Computed values

AlLiSi in P4/nmm by PBEsol -> resistivity from phonons at 300 K (along c) 261.4 μΩ cm
alpha-Ca, +2% biaxial strain in the (111) plane, other dimensions held by PBEsol (remark: doubtful) -> resistivity from phonons at 300 K (along c) 8.932 μΩ cm, electron-phonon coupling constant λ 0.139 [measured: unstrained Ca (fcc, Fm-3m): resistivity = 3.43 μΩ cm]
hcp Y by PBEsol -> resistivity from phonons at 300 K (along c) 32.61 μΩ cm, electron-phonon coupling constant λ 0.669, electrons' mean free path at 300 K 2.166 nm [measured: resistivity = 35.5 μΩ cm (along c, 295 K, handbook value), electron–phonon coupling constant = 0.3 (α)]
PdLi in P6̄m2 by r²SCAN -> resistivity from phonons at 300 K (along c) 9.576 μΩ cm, electrons' mean free path at 300 K 40.98 nm
Ag₃Sb in P3̄m1 by r²SCAN -> resistivity from phonons at 300 K (along c) 17.76 μΩ cm, electron-phonon coupling constant λ 0.818, electrons' mean free path at 300 K 8.620 nm [measured: Ag3Sb (phase not stated): resistivity = 108 μΩ cm]
HfZrN₂ in P6̄m2 by PBEsol (remark: doubtful) -> resistivity from phonons at 300 K (along c) 7.715 μΩ cm
SnAg₃ in P3̄m1 by PBEsol -> resistivity from phonons at 300 K (along c) 7.171 μΩ cm, electron-phonon coupling constant λ 0.406, electrons' mean free path at 300 K 15.06 nm [measured: SnAg3 (Cu3Ti type (oP8), Pmmn): resistivity = 12.5 μΩ cm]
Ta in Im3̄m, +1% biaxial strain in the (001) plane by PBEsol -> resistivity from phonons at 300 K (along c) 12.56 μΩ cm, electrons' mean free path at 300 K 3.585 nm [measured: unstrained Ta (Im-3m): resistivity = 12.4 μΩ cm (bulk)]
Ti₂CSn MAX phase in P6₃/mmc, -1% uniaxial strain along [0001] by PBEsol (remark: doubtful: the result may have an error that comes from the set-up or the analysis) -> resistivity from phonons at 300 K (along c) 24.98 μΩ cm
CuRu in P6̄m2 by PBEsol -> resistivity from phonons at 300 K (along c) 17.93 μΩ cm, electron-phonon coupling constant λ 0.652
Li₂F in P3̄m1 by r²SCAN (remark: doubtful) -> resistivity from phonons at 300 K (along c) 133.9 μΩ cm, electron-phonon coupling constant λ 0.183
HfNbN2 in P-6m2, on the lattice of HfWN2 by r²SCAN -> resistivity from phonons at 300 K (along c) 66.20 μΩ cm, electron-phonon coupling constant λ 0.523